Calculated properties

## AuHS (space group Aem2), neutral sulfur on the gold site, 48-atom supercell
r2SCAN+D3(BJ) results
remark: doubtful
calculated largest gap near E_F: 2.075 eV

## AgInSe2 (space group R-3m)
HSE06 results
calculated largest gap near E_F: 0.314 eV
calculated E_LUMO − E_HOMO: 0.314 eV
experiment: AgInSe2 (chalcopyrite, I-42d): band gap = 1.2 eV (direct)

## YHBrI, neutral missing yttrium atom in a sheet, 36-atom supercell
HISS results
calculated largest gap near E_F: 2.127 eV
calculated E_LUMO − E_HOMO: 1.733 eV
total magnetic moment per cell: 3 μ_B

## ilmenite-type ZnGeO3, niobium dopant on a germanium site, 12.5% Nb doping
r2SCAN+D3(BJ) results
calculated largest gap near E_F: 3.252 eV
calculated E_LUMO − E_HOMO: 0.000 eV

## CsMg3CdAs3 (space group Pmm2), neutral F interstitial, 32-atom cell
LDA results
calculated largest gap near E_F: 0.993 eV
calculated E_LUMO − E_HOMO: 0.000 eV

## Ta3NbO10 (space group Cm), N substituting for O (site 8 of 8), 5% N
GW (G₀W₀@r2SCAN) results
calculated largest gap near E_F: 2.433 eV
calculated E_LUMO − E_HOMO: 2.433 eV

## SrCa3Hf4O12 (space group Pm)
HSE06 results
calculated largest gap near E_F: 6.072 eV
calculated E_LUMO − E_HOMO: 6.072 eV

## Sr3TiO5 (space group I4/mcm)
GGA-PBEsol results
calculated largest gap near E_F: 3.016 eV
calculated E_LUMO − E_HOMO: 3.016 eV

## spinel Ni2GeO4, tantalum dopant on a nickel site, 1-in-8 replacement
N12 results
remark: doubtful: the moment doesn't fit the electron count, so bands are partly filled on this k-mesh
calculated largest gap near E_F: 0.459 eV
calculated E_LUMO − E_HOMO: 0.000 eV

## SnGe3O8 (space group C2/m), iron dopant on a germanium site (site 2 of 2), 1-in-9 replacement
HSE06 results
calculated largest gap near E_F: 1.944 eV
calculated E_LUMO − E_HOMO: 1.944 eV
total magnetic moment per cell: 4 μ_B
highest spin moment of any atom: 3.416 μ_B

## BeCd2Zn5Te8 (space group R3m), neutral missing tellurium atom (site 3 of 8), 48-atom supercell
GGA-PBEsol results
calculated largest gap near E_F: 0.707 eV
calculated E_LUMO − E_HOMO: 0.707 eV

## Tl2ZrBr6 (space group R-3), indium dopant on a thallium site, 1-in-8 replacement
revPBE0 results
calculated largest gap near E_F: 3.905 eV
calculated E_LUMO − E_HOMO: 3.905 eV

## Ag3VTe4 (space group P-43m), bismuth dopant on a tellurium site, 25% Bi doping
HSE06 results
calculated largest gap near E_F: 0.880 eV
calculated E_LUMO − E_HOMO: 0.000 eV

## Ga2Se2Te (space group I41md), Ni substituting for Ga, 1 in 16
HISS results
remark: doubtful
calculated largest gap near E_F: 1.741 eV

## Rb2Mn3Se4 (space group Ibam), neutral missing manganese atom (site 2 of 2), 36-atom supercell
HSE06 results
remark: not the ground state
calculated largest gap near E_F: 2.177 eV
calculated E_LUMO − E_HOMO: 0.000 eV
total magnetic moment per cell: 53 μ_B
highest spin moment of any atom: 4.474 μ_B

## herzenbergite (SnS), iridium dopant on a tin site, 1-in-16 replacement
r²SCAN results
calculated largest gap near E_F: 0.536 eV
calculated E_LUMO − E_HOMO: 0.536 eV
experiment: undoped SnS (orthorhombic (GeS-type, Pnma)): band gap = 1.16 eV (single crystal, 20 K, x-polarised optical absorption)

## Ca2MnSbO6 (space group C2/m), neutral missing oxygen atom (3-fold site), 40-atom supercell
HISS results
remark: not the ground state
calculated largest gap near E_F: 1.979 eV
calculated E_LUMO − E_HOMO: 1.979 eV
total magnetic moment per cell: 16 μ_B
highest spin moment of any atom: 3.493 μ_B

## CdHgZnS3 (space group P3m1), neutral interstitial copper atom, 24-atom supercell
r²SCAN results
calculated largest gap near E_F: 0.374 eV
calculated E_LUMO − E_HOMO: 0.000 eV

## W3MoS3Se5 (space group Pm), antimony dopant on a selenium site (site 5 of 5), 1-in-20 replacement
HSE06 results
calculated largest gap near E_F: 1.286 eV
calculated E_LUMO − E_HOMO: 0.000 eV

## PbSe2 (space group I4/mcm)
HISS results
calculated largest gap near E_F: 0.544 eV
calculated E_LUMO − E_HOMO: 0.544 eV

## Ba2LaSbO6 (space group C2/m), fluorine dopant on an oxygen site (4-fold site), 1-in-24 replacement
GGA-PBEsol results
calculated largest gap near E_F: 2.615 eV
calculated E_LUMO − E_HOMO: 0.000 eV

## Al4As3Sb (space group Cm), cadmium dopant on an aluminum site (site 3 of 6), 1-in-24 replacement
HSE06 results
calculated largest gap near E_F: 1.756 eV
calculated E_LUMO − E_HOMO: 0.000 eV

## MgCd3Hg4Te8 (space group Pm), neutral missing tellurium atom (site 6 of 8), 32-atom supercell
HSE06 results
calculated largest gap near E_F: 1.183 eV
calculated E_LUMO − E_HOMO: 1.183 eV

## ZnHfN2 (space group P3m1), carbon dopant on a nitrogen site (6-fold site), 1-in-18 replacement
DD-RSH-CAM results
remark: doubtful: the run may have ended in a false, metastable or unconverged electronic or spin state
calculated largest gap near E_F: 2.938 eV
calculated E_LUMO − E_HOMO: 0.000 eV
total magnetic moment per cell: 0.500 μ_B
highest spin moment of any atom: 0.135 μ_B

## wadsleyite (Mg2SiO4), silver dopant on a silicon site, 1-in-8 replacement
GGA-PBEsol results
calculated largest gap near E_F: 3.485 eV
calculated E_LUMO − E_HOMO: 0.148 eV
experiment: undoped Mg2SiO4 (forsterite, Pnma): band gap = 7.8 eV

## triclinic CuWO4 (space group P-1)
r2SCAN+rVV10 results
remark: not the ground state
calculated largest gap near E_F: 0.963 eV
calculated E_LUMO − E_HOMO: 0.810 eV
experiment: band gap = 2.3 eV (triclinic, wolframite-related, 300 K, optical absorption)

## Ge2Si5 (space group I-4m2), Sn substituting for Ge (site 2 of 2), 25% Sn
evGW@r2SCAN results
calculated largest gap near E_F: 0.709 eV
calculated E_LUMO − E_HOMO: 0.709 eV

## CdZn3Te4 (space group P-4m2)
PBEsol0 results
calculated largest gap near E_F: 2.466 eV
calculated E_LUMO − E_HOMO: 2.466 eV

## K2MgH4Cr2O10 (space group P-1), Se substituting for O (site 2 of 5), 1 in 20
HSE06 results
calculated largest gap near E_F: 2.855 eV
calculated E_LUMO − E_HOMO: 2.855 eV

## ScAlN2 (space group P4mm), Zr substituting for Sc (site 1 of 3), 1 in 12
HSE06 results
remark: doubtful
calculated largest gap near E_F: 1.133 eV

## Ba3OS2 (space group P-3m1)
HSE06 results
calculated largest gap near E_F: 3.048 eV
calculated E_LUMO − E_HOMO: 3.048 eV

## GaAl7P7As (space group Cm), silicon dopant on an aluminum site (site 5 of 7), 14.3% Si doping
optB88-vdW results
remark: doubtful
calculated largest gap near E_F: 0.950 eV